hexagonal Ga1 Ru1 U1 in #189 / DFT (PBEsol) / volumetric mass density 12.95 g/cm3 / energy above the lowest-energy combination of other phases 62 meV/atom / density of states at the Fermi energy 1.91 per eV per atom
rhombohedral La3 Mn2 O14 Sb3 in #166 / hybrid DFT (HSE06) (remark: the magnetic order is undecided) / total magnetic moment per atom 0.00 μB per atom
monoclinic ordered In0.5Ga1.5O3 in #8 / hybrid DFT (HSE06) / mean atomic volume 11.8 A^3/atom
tetragonal Al2 Ga1 Ni5 (100) surface in #139, treated as non-magnetic / DFT (r2SCAN) / surface energy per unit area 1.78 J m⁻²
monoclinic C3 Mo2 Ta2 in #12 / DFT (PBEsol) / total magnetic moment per atom 0.00 μB per atom
tetragonal Cd7 Hg16 Mg8 S32 Sr1 in #121 / HSEsol / total magnetic moment per atom 0.00 μB per atom
cubic K3 Nb1 Te4 in #217 / r2SCAN+rVV10 / volumetric mass density 3.96 g/cm3 / energy above the lowest-energy combination of other phases 20 meV/atom / atomisation energy per atom 3.38 eV per atom
1T-TiS2 / r2SCAN+D4 / total magnetic moment per atom 0.00 μB per atom
Y2Ir2O7 in Fd-3m, neutral O vacancy / DFT (r2SCAN) / net magnetic moment of the vacancy supercell relative to the pristine supercell 0.11 Bohr magnetons
monoclinic Al2 Ca3 P4 (10-1) surface in #15 / DFT (r2SCAN) / ionisation energy 4.34 eV
Na4TeO5 in P-1 / r2SCAN+rVV10 / mean atomic volume 11.8 A^3/atom; vs measured: volume = 11.88 Å³/atom (diffraction)
orthorhombic Pu1 Te3 in #63 / r2SCAN+rVV10 / exfoliation energy 22.8 meV/Å^2 / E_exf (no vdW term) 5.08 meV/Å^2
cubic Co7 Nb8 O48 Sc1 Sr16 in #225 / r2SCAN+U / volumetric mass density 5.87 g/cm3 / energy above the lowest-energy combination of other phases 7 meV/atom
antipovite (Cu5O2(PO4)2) / r2SCAN+U / mean atomic volume 11.1 A^3/atom; vs measured: volume = 11.35 Å³/atom (diffraction)
orthorhombic Mo4 V1 W4 in #69 / DFT (r2SCAN) / total magnetic moment per atom 0.00 μB per atom
hexagonal In1 Mo3 Se3 in #176 / DFT (r2SCAN) / bulk modulus B 40 GPa
rhombohedral KNbO3 in R3m, (10-10) surface / r2SCAN+rVV10 / surface energy per unit area 1.12 J m⁻²
Li3Ti2V3O10 in P-1 / r2SCAN+U / surface oxygen vacancy formation energy 4.89 eV
ScInSe2 in R-3m, start: HSE06 / G0W0 from HSE06 / min. E_g^dir (G0W0, HSE06 start) 1.95 eV / minimum direct gap minus fundamental gap (G0W0 on HSE06) 1.15 eV
Sc2Zr3N4 in C2/m / DFT (r2SCAN) / volumetric mass density 5.87 g/cm3 / energy above the lowest-energy combination of other phases 57 meV/atom / atomisation energy per atom 6.75 eV per atom / density of states at the Fermi energy 0.36 per eV per atom
triclinic O48 P1 Sr8 Ta15 in #1 / HSEsol / enthalpy of formation -3.14 eV per atom
CaMg7Zn8Si16As32 in I-4 / r2SCANh / computed band gap 1.92 eV
Ca2Pd3Ge in R-3m, (01-15) surface / DFT (r2SCAN) / work function Φ 3.30 eV
orthorhombic Ag1 Lu1 Se2 in #19 / r2SCAN+rVV10 / volumetric mass density 7.80 g/cm3 / energy above the lowest-energy combination of other phases 7 meV/atom / atomisation energy per atom 4.64 eV per atom; vs measured: density = 7.64 g/cm³ (orthorhombic, AgErSe2 type, X-ray density)